Crystal; Space group; Case; Functional; Remark; Result; lab value
Pd2Cu2InSn; I4mm; (100) surface, 5.6 Å film; vdW-DF2; -; work function 4.4 eV; -
monoclinic VPd2NiGe2; P21/m; (001) surface plane, 21.6 Å film; DFT-r2SCAN; doubtful; surface energy 1.5 J/m2; -
trigonal Si3CGe2; P3m1; Sb_Ge center (site 1 of 2), 1 in 8; r²SCAN+rVV10; doubtful: it includes the strain energy of another functional's geometry; substitution energy 1.2 eV; -
monoclinic Cu3AgCd2Si2Te8; C2; -; DFT-HSE06; -; calculated band gap 1.2 eV; -
trigonal HgGaTeI; P3m1; free-standing 2D crystal, 1 layer; mBEEF; doubtful; electron affinity 4.0 eV; -
trigonal Ca2PbBr6; P-31m; (10-10) surface plane, 12.6 Å film; DFT (LDA); doubtful: it includes the strain energy of another functional's geometry; surface energy 0.4 J/m2; -
trigonal NbTi2C3; P-3m1; (10-10) surface plane, 8.0 Å film; r²SCAN+SOC; -; density of states within about 0.2 eV of the Fermi level 0.271 states/eV per atom; -
cubic TiRuCoGe; F-43m; (110) surface plane, 8.4 Å film; WC; -; "density of states within about 0.2 eV of the Fermi level 0.472 states/eV per atom; largest spin moment on one atom 0.000 μB"; -
δ-TiH2; -; (111) surface plane, 7.6 Å film; DFT-PBEsol; -; calculated band gap 0.0 eV; bulk TiH2 (Fm-3m): band gap 0 eV (metallic, no gap)
tetragonal Zn4STe3; I-42m; -; DFT-HSE06; -; "calculated widest gap near the Fermi level 2.231 eV; calculated gap between filled and empty levels 2.231 eV"; -
LaRuIn; P-62m; (10-10) surface, 12.9 Å film; PET-OMAD-S (machine-learned potential); -; surface energy 1.0 J/m2; -
monoclinic Zr4Pt4SnGeSi2; Pm; -; PBE0; -; elastic Debye temperature 339.8 K; -
Ti3Al; P63/mmc; Ge substituting for Ti, 1 in 18; SevenNet-l3i5 (machine-learned potential); -; substitution energy -0.7 eV; -
SrAg4In8; C2/m; neutral H interstitial, 26-atom cell, from the pure elements; DFT-r2SCAN; -; defect formation energy 0.8 eV; -
rhombohedral AuCu; R-3m; -; DFT-HSE06; -; density of states within about 0.4 eV of the Fermi level 0.256 states/eV per atom; -
rhombohedral Sn2Se3; R-3m; free-standing 2D crystal, 1 layer; r²SCAN+D3(BJ); doubtful; work function 5.1 eV; -